rhombohedral bismuth iron oxide / AM05 / average volume per atom 12.2 Å³/atom; vs experiment: volume 12.36 Å³/atom (296 K, diffraction)
C14 Os<sub>2</sub>La / r²SCAN / cohesive energy (E<sub>c</sub>) 6.74 eV per atom
tellurium(IV) iodide in I4<sub>1</sub>/amd, no. 141 / HSE06 / lattice parameter along the a axis 18.259 Å / lattice parameter c 12.148 Å; vs experiment: a = 16.12, c = 11.2 Å (tetragonal, X-ray diffraction)
erbium vanadate in I4<sub>1</sub>/amd, no. 141 / vdW-DF-cx / E<sub>form</sub> -3.15 eV per atom
Ba2YCu3O7 in Pmmm / HSEsol / aggregate shear modulus 69.7 GPa / polycrystalline Young's modulus E 178 GPa / aggregate Poisson's ratio 0.276 / elastic stiffness c11 262 GPa / elastic stiffness c12 131 GPa / elastic stiffness c13 67.1 GPa; vs experiment: shear modulus 63.09 GPa (powder, 0 K, ultrasonic pulse-echo), Young's modulus 157.9 GPa (powder, 0 K, ultrasonic pulse-echo), Poisson's ratio 0.26 (nominal oxygen content)
Cr<sub>5</sub>Ge<sub>3</sub> in I4/mcm, no. 140 / revTPSS / average volume per atom 12.7 Å³/atom
corundum-type divanadium trioxide / PBE0 / B<sub>0</sub> 228 GPa; vs experiment: bulk modulus 175 GPa (karelianite, corundum type, 300 K)
La4Cu6MnS10 in P-1 / r2SCAN+rVV10 / Mn spin moment 4.32 μ_B
calcium metastannate in Pnma, no. 62 / PBE / lattice parameter along the a axis 5.750 Å / b-axis length 7.991 Å / lattice parameter c 5.574 Å; vs experiment: a = 3.93 Å (E2_1 (perovskite type), on the paper's own axes)
EuVO4 in I41/amd / BLYP / Eu spin moment 6.03 μ_B
K2O2 in Cmce / HSE06 / calculated band-gap energy 3.95 eV
KB6 in Pm-3m / PBEsol / average volume per atom 10.6 Å³/atom
ilmenite sodium metabismuthate / vdW-DF2 / calculated band-gap energy 0.72 eV; vs experiment: band gap 2.62 eV
rhombohedral germanium(II) telluride / SCAN / E<sub>form</sub> -0.04 eV per atom; vs experiment: formation enthalpy -7.8 kcal/mol (298 K)
Os in P63/mmc / LAK / B<sub>0</sub> 403 GPa; vs experiment: bulk modulus 389 GPa (hcp, powder, 298 K, isothermal, third-order Birch-Murnaghan fit, quasi-hydrostatic, X-ray diffraction)
caesium hydroxide in Cmc2<sub>1</sub>, no. 36 / vdW-DF-cx / calculated band-gap energy 4.04 eV